Crystal  Symmetry  System  Method  Result  experiment
WIn6O12  R-3  uniaxially strained by +2.4% along [0001]  DFT (r2SCAN)  cell length a 9.464 Å; c-axis lattice parameter 9.188 Å; calculated density 7.443 g cm⁻³; average distance from each atom to its closest neighbor 2.020 Å; shortest center-to-vertex distance in the In coordination polyhedron 2.069 Å; longest center-to-vertex distance in the In coordination polyhedron 2.308 Å  unstrained WIn6O12 (R-3): a = 9.494, c = 8.952 Å
Al2CrV3C2  P3m1  -  DFT (PBEsol)  cell length a 2.873 Å; c-axis lattice parameter 12.91 Å; calculated density 5.089 g cm⁻³; average distance from each atom to its closest neighbor 2.158 Å  -
CuCs5As2  R-3m  -  hybrid DFT (HSE06)  cell length a 6.252 Å; c-axis lattice parameter 28.13 Å; calculated density 4.593 g cm⁻³; average distance from each atom to its closest neighbor 3.221 Å  -
Mg3Zn3S4Se2  P3m1  -  DFT (PBEsol)  cell length a 3.952 Å; c-axis lattice parameter 19.47 Å; calculated density 3.500 g cm⁻³; average distance from each atom to its closest neighbor 2.385 Å  -
ScAgSn2Se4  P-1  P2/m order  DFT (r2SCAN)  cell length a 4.077 Å; b-axis lattice constant 7.093 Å; c-axis lattice parameter 7.192 Å; calculated density 5.973 g cm⁻³; average distance from each atom to its closest neighbor 2.831 Å  -
Fe  Fm-3m  -  DFT (PBEsol)  cell length a 3.408 Å; calculated density 9.375 g cm⁻³; average distance from each atom to its closest neighbor 2.410 Å; shortest center-to-vertex distance in the Fe coordination polyhedron 2.410 Å; longest center-to-vertex distance in the Fe coordination polyhedron 2.410 Å  a = 3.591 Å (γ, fcc, 295 K); Fe (Im-3m): density = 7.8 g/cm³ (99.98% pure)
Tl2Se  P-3m1  -  DFT (r2SCAN)  cell length a 4.453 Å; calculated density 8.117 g cm⁻³; average distance from each atom to its closest neighbor 3.051 Å  Tl2Se (phase not stated): density = 9.05 g/cm³ (298 K)
SnLa2SrO6  R-3  -  hybrid DFT (HSE06)  cell length a 6.117 Å; c-axis lattice parameter 14.53 Å; calculated density 6.141 g cm⁻³; average distance from each atom to its closest neighbor 2.174 Å  -
C10H14O4Pt  P-1  -0.5% biaxial strain in the (001) plane  r²SCAN+rVV10  cell length a 5.673 Å; b-axis lattice constant 6.747 Å; c-axis lattice parameter 7.907 Å; calculated density 2.519 g cm⁻³; average distance from each atom to its closest neighbor 1.173 Å; shortest center-to-vertex distance in the Pt coordination polyhedron 1.983 Å  C10H14O4Pt (P-1): a = 5.724, b = 7.075, c = 7.942 Å (single crystal, 200 K, single-crystal X-ray diffraction, on the paper's own axes)
GaCu2La  P6_3/mmc  -  DFT (r2SCAN)  cell length a 4.227 Å; c-axis lattice parameter 10.08 Å; calculated density 7.146 g cm⁻³; average distance from each atom to its closest neighbor 2.614 Å; minimum pair distance r_min around Cu sites 2.486 Å  -
BaAg2CuF8  I-4  at 10 GPa  DFT (r2SCAN)  cell length a 5.808 Å; c-axis lattice parameter 8.814 Å; calculated density 6.352 g cm⁻³; average distance from each atom to its closest neighbor 2.006 Å; shortest center-to-vertex distance in the F coordination polyhedron 1.892 Å; longest center-to-vertex distance in the F coordination polyhedron 1.928 Å  -
GaAlZr12O2  R-3  -  DFT (r2SCAN)  cell length a 8.476 Å; c-axis lattice parameter 15.24 Å; calculated density 6.429 g cm⁻³; average distance from each atom to its closest neighbor 2.370 Å; shortest center-to-vertex distance in the O coordination polyhedron 2.270 Å; longest center-to-vertex distance in the O coordination polyhedron 2.273 Å  -